Calculated properties

1. Ba2CuAg3O4 (C2/m), -1.2% isotropic strain within the (001) plane: PBEsol atomic volume 17.3 A^3/atom
2. Ca6SnSiO2 (P4/mmm): SevenNet-l3i5 (machine-learned potential) atomic volume 21.9 A^3/atom
3. TaMoRuCo4Rh (Amm2), uniaxial strain ε = -3% along [100]: PBEsol atomic volume 12.1 A^3/atom
4. tetragonal BaNi2As2: LDA atomic volume 18.9 A^3/atom
5. Cs2PtI6 (Fm-3m), +0.75% isotropic strain within the (111) plane: PET-MAD-S 1.6 (machine-learned potential) atomic volume 42.9 A^3/atom [measured: unstrained Cs2PtI6 (Fm-3m): volume = 38.59 Å³/atom (diffraction)]
6. Pt3Ni (P4/mmm): MS-B86bl atomic volume 13.9 A^3/atom
7. VMoCr2C2 (Pm): r²SCAN atomic volume 10.6 A^3/atom
8. Ti3Ru3IrPt2Sn3 (Imm2), uniaxial strain ε = +2.25% along [100]: MACE-MPA-0 (machine-learned potential) atomic volume 16.0 A^3/atom
9. Ti2S3Te (P3m1): optB88-vdW atomic volume 21.8 A^3/atom
10. MnCo4MgAl2 (Pmmm): r²SCAN (remark: doubtful) atomic volume 12.0 A^3/atom
11. Na2PbBr4 (C2/m): HSE06 atomic volume 33.7 A^3/atom
12. CdAsI (P2_1/m), +3% isotropic strain within the (001) plane: rVV10 atomic volume 35.5 A^3/atom
13. HfMo3C2N2 (C2/m): PET-OMat-S (machine-learned potential) atomic volume 10.9 A^3/atom
14. Ta2TiSi2C5 (P3m1), P3m1 configuration, 30% heteroatomic pairs: r²SCAN atomic volume 12.4 A^3/atom
15. CCl3F3Si (C2/m): r2SCAN+rVV10 atomic volume 20.1 A^3/atom [measured: volume = 21.24 Å³/atom (diffraction)]
16. Mn2CoAl3 (P4/mmm), +1.5% biaxial strain in the (001) plane: PBEsol atomic volume 12.3 A^3/atom
17. TiCo8 (I4/mmm), uniaxial strain ε = -1.6% along [001]: MEAM (force field) atomic volume 11.3 A^3/atom
18. alpha-O (C2/m), +1% uniaxial strain along [010]: BEEF-vdW atomic volume 18.6 A^3/atom
19. SbN2F5 (Immm): PET-MAD-S 1.6+D3(BJ) (machine-learned potential) atomic volume 16.8 A^3/atom
20. Co2IrNi3Ga2 (P-4m2), +1.5% isotropic strain within the (001) plane: r²SCAN atomic volume 11.9 A^3/atom
21. CuGa4AlTe8 (P-42m), uniaxial strain ε = -3% along [001]: PBEsol atomic volume 29.1 A^3/atom
22. Pd6Pt (C2/m): SG4 atomic volume 14.6 A^3/atom
23. SiGe4C3 (I-42m), +4.5% isotropic strain within the (100) plane: PET-MAD-S 1.6 (machine-learned potential) atomic volume 14.8 A^3/atom
24. Al7As5Sb2 (R3m): PBEsol atomic volume 24.7 A^3/atom